compound	space group	case	functional	remark	mean atomic volume [Å³/atom]	measured
ordered Ge₀.₅Si₂.₅N₄	I-4, #82	+1% biaxial strain in the (110) plane	r2SCAN meta-GGA	-	10	-
AgAu3O2	R-3m	-	DFT-LDA	-	17	-
fct CoPt	-	-	MEAM (force field)	-	14	volume 13.34 Å³/atom (diffraction)
BaMg2Bi2	P-3m1	-3% biaxial strain in the (0001) plane	PBE+D3(BJ)	-	32	unstrained BaMg2Bi2 (P-3m1): volume 33.63 Å³/atom (diffraction)
Al₂O₂Te	I4/mmm, #139	-	r2SCAN meta-GGA	-	14	-
β-Si3N4	P63/m	-	GFN1-xTB (tight binding)	-	11	volume 10.39 Å³/atom (150 K, diffraction)
FeZnPBr	Pm, #6	-	GGA-PBE	-	19	-
SnPbSi₆	R3m, #160	-1.5% biaxial strain in the (0001) plane	PET-MAD-S 1.6 (machine-learned potential)	-	23	-
cubic perovskite CsCdF3	Pm-3m	+2% uniaxial strain along [110]	PET-MAD-S 1.6+D3(BJ) (machine-learned potential)	-	18	-
PbSnC₂	P3m1, #156	-	GGA-PBE	-	18	-
ordered W₀.₅Mo₀.₅O₃	P4/mmm, #123	-	PET-MAD-S 1.6 (machine-learned potential)	-	14	-
AgInAsCl	P3m1, #156	-2% biaxial strain in the (0001) plane	BLYP	-	30	-
Ca₆MgTl	R-3m, #166	-1.5% biaxial strain in the (0001) plane	r2SCAN meta-GGA	-	34	-
YSc₄N₅	R-3m, #166	-1.5% biaxial strain in the (0001) plane	GGA-PBEsol	-	12	-
YTaSe4	Cmc21	at 1.5 GPa	r2SCAN meta-GGA	doubtful: it relaxed to a cell whose proportions differ from the given one's by over 8%	27	-
RbCd4As3	R-3m	+1% biaxial strain in the (0001) plane	GGA-PBE	-	29	unstrained RbCd4As3 (R-3m): volume 26.70 Å³/atom (200 K, diffraction)
ordered LiIn₀.₅Al₀.₅Se₂	I-4, #82	-	GGA-PBE	-	25	-
ordered Mg₀.₅Zn₀.₅S₀.₅Se₀.₅	P3m1, #156	-	SevenNet-l3i5 (machine-learned potential)	-	23	-
TaNbC2	P-6m2	P-6m2 order with 33% unlike pairs	GGA-PBE	-	13	-
CsRbO	F-43m, #216	-1% biaxial strain in the (001) plane	GGA-PBE	-	29	-
ordered LiCl₀.₈Br₀.₂	I4/mmm, #139	at 12 GPa	PW91	-	14	-
TaSbS₅	I4mm, #107	-	GGA-PBEsol	-	33	-
LaAgOTe	P3m1	-	r2SCAN meta-GGA	-	26	-
NiAg11Sn3Sb	Pm	-1% biaxial strain in the (100) plane	MACE-MPA-0 (machine-learned potential)	-	19	-
ordered Sn₀.₂₅Si₀.₇₅	P2₁/m, #11	-	r2SCAN meta-GGA	-	23	-
Pb₄SnSe₅	I4/mmm, #139	-1% biaxial strain in the (001) plane	LAK	-	30	-
Nb₂Zr₂C₃N	R-3m, #166	-	GGA-PBEsol	-	12	-
Ti	Fm-3m, #225	-	r2SCAN meta-GGA	-	17	Ti (P63/mmc): volume 17.64 Å³/atom (diffraction)
CsMgCl₃	R-3m, #166	-	MACE-MPA-0 (machine-learned potential)	-	29	-
YSc4AlN6	Cm	-	GGA-PBEsol	-	11	-
AlBN2	R3m	+1% uniaxial strain along [0001]	PET-MAD-S 1.6+D3(BJ) (machine-learned potential)	-	8	-
rocksalt ScN	-	+1.5% biaxial strain in the (001) plane	GGA-PBE	-	12	unstrained ScN (Fm-3m): volume 11.39 Å³/atom (diffraction)